First-principles data

crystal & symmetry & system & functional & result & observed \\
\hline
CdI2 (cadmium(II) iodide) & R-3m, rhombohedral & - & HSE06@PBE & calculated band gap 2.82 eV & CdI2 (phase not stated): band gap 3.48 eV \\
Na2YAuBr6 & Fm-3m & on the lattice of Na2YAuCl6 & HSE06 & calculated band gap 2.72 eV & - \\
rhombohedral BFO & - & - & r²SCAN & V/N 12.4 Å3/atom & volume 12.36 Å³/atom (296 K, diffraction) \\
WMoMnB2 & Cmmm & - & PET-OMat-S (machine-learned potential) & V/N 10.6 Å3/atom & - \\